First-principles data

According to r²SCAN+rVV10, C8H9NO3 [P-1] has a Pugh's ductility index (B/G) of 2.15, a longitudinal wave speed c<sub>L</sub> of 4.02 km s⁻¹, a transverse wave speed c<sub>T</sub> of 2.15 km s⁻¹, a Debye sound velocity v<sub>D</sub> of 2.40 km s⁻¹, a θ<sub>D</sub> of 350 K and a glass limit of κ<sub>lat</sub> of 1.1 W m⁻¹ K⁻¹.
According to r²SCAN+rVV10, C<sub>10</sub>H<sub>9</sub>IO<sub>2</sub>S [P-1, triclinic] has a cell volume per atom of 11.1 Å3/atom. As measured, C10H9IO2S (P-1) has a volume of 11.92 Å³/atom (298 K, diffraction).
According to r2SCAN meta-GGA, Al<sub>2</sub>Pt<sub>3</sub>Sc<sub>3</sub> [P6<sub>3</sub>/mcm, hexagonal] has a plasma frequency ω<sub>p</sub> of 3.57 eV, a √⟨v_F²⟩ of 3.87 ×10⁵ m/s, a product of electrical resistivity ρ and carrier mean free path λ of 16.3 ×10⁻¹⁶ Ω m², a smallest principal plasma frequency of 3.53 eV, a largest principal value of ω<sub>p</sub> of 3.65 eV and a ρλ product along the best axis of 15.0 ×10⁻¹⁶ Ω m².
According to r²SCAN+U+rVV10, Br<sub>6</sub>Li<sub>2</sub>Mn [P-31m, trigonal] has a heat of formation of -1.12 eV per atom.
At the r2SCAN meta-GGA level, Fe<sub>16</sub>Hf<sub>6</sub>Si<sub>7</sub> [Fm-3m, cubic] shows an average Bader volume of Hf of 14.7 Å³, an average Bader volume of Fe of 12.3 Å³ and an average Bader volume of Si of 14.3 Å³.
At the r2SCAN meta-GGA level, Ga<sub>3</sub>La<sub>2</sub>Pd<sub>4</sub>Sc [P-4m2, tetragonal] shows a B<sub>0</sub> of 98 GPa.
At the r2SCAN meta-GGA level, hcp Pd [P63/mmc] (remark: metallic, and in good metals electrons carry most of the heat) shows an electron thermal conductivity k<sub>e</sub> at 300 K (WF law) of 47 W m⁻¹ K⁻¹, a Pugh's ductility index (B/G) of 3.55, a longitudinal wave speed c<sub>L</sub> of 4.62 km s⁻¹, a transverse wave speed c<sub>T</sub> of 2.09 km s⁻¹, a Debye sound velocity v<sub>D</sub> of 2.36 km s⁻¹, a θ<sub>D</sub> of 284 K and a glass limit of κ<sub>lat</sub> of 0.80 W m⁻¹ K⁻¹. In experiments on Pd (Fm-3m), the Debye temperature is 275 K (from elastic constants, elastic constants extrapolated to 0 K). In experiments on Pd (cubic, Fm-3m), the transverse speed of sound is 2.005 km/s (0 K). In experiments on Pd (fcc, Fm-3m), the longitudinal speed of sound is 4.54 km/s (293 K).
At the r2SCAN meta-GGA level, AlCRu<sub>2</sub>Y [Cmcm, orthorhombic] shows a density of states at the Fermi level of 0.82 per eV per atom.